Computed values

With PET-OMat-S (machine-learned potential), we obtain for Ge5Se4Te (C2/m) a volume of 24 Å³/atom.

Calculations on α-quartz GeO2 (P3221) with MACE-MPA-0 (machine-learned potential) yield a volume of 14 Å³/atom. Experiment gives it a volume of 13.54 Å³/atom (298 K, diffraction).

Calculations on CsCu₃S₂ (P3̄m1) (uniaxial strain ε = -4.5% along [11̄00]) with PET-MAD-S 1.6 (machine-learned potential) yield a volume of 27 Å³/atom.

Calculations on ReS₂Se₂Sn (P6̄m2) with PBE+D3(BJ) yield a volume of 21 Å³/atom.

With SevenNet-l3i5 (machine-learned potential), we obtain for N₃TiZr₂ (P3̄m1) a volume of 11 Å³/atom.

With DFT (PBE), we obtain for Cd2Mg2S3Te (P3m1) a volume of 27 Å³/atom.

With PET-OMAD-S (machine-learned potential), we obtain for GeNbSiTi (Pmm2) a volume of 16 Å³/atom.

With DFT (PBEsol), we obtain for cubic O₃SrZr a volume of 14 Å³/atom. In experiments on O3SrZr (Pnma), the volume is 13.79 Å³/atom (diffraction).

With PBE+D3, we obtain for InGa2N2Sb (P3m1) a volume of 17 Å³/atom.

Calculations on ordered In₀.₅Al₀.₅N (P3m1) (biaxially strained by -0.5% in the (0001) plane) with PET-OMAD-S (machine-learned potential) yield a volume of 13 Å³/atom.

With optB88-vdW, we obtain for GePdPt₃Si₃ (Pm) (pressure: 16 GPa) a volume of 15 Å³/atom.

With DFT (PBE), we obtain for YAl2Si2 (P-3m1) a volume of 20 Å³/atom. In the lab, it shows a volume of 20.06 Å³/atom (diffraction).

Calculations on NbSi₂Tl (P6₃mc) with PET-MAD-S 1.6 (machine-learned potential) yield a volume of 20 Å³/atom.

Calculations on MgO₆Si₂Zn (R3) with BLYP yield a volume of 10 Å³/atom.

Calculations on AgCo (R3̄m) (uniaxial strain ε = +0.75% along [0001]) with MACE-MPA-0 (machine-learned potential) yield a volume of 15 Å³/atom.

With rigid-ion Morse (force field), we obtain for CoO₂Zn (P3m1) (remark: not the ground state) a volume of 12 Å³/atom.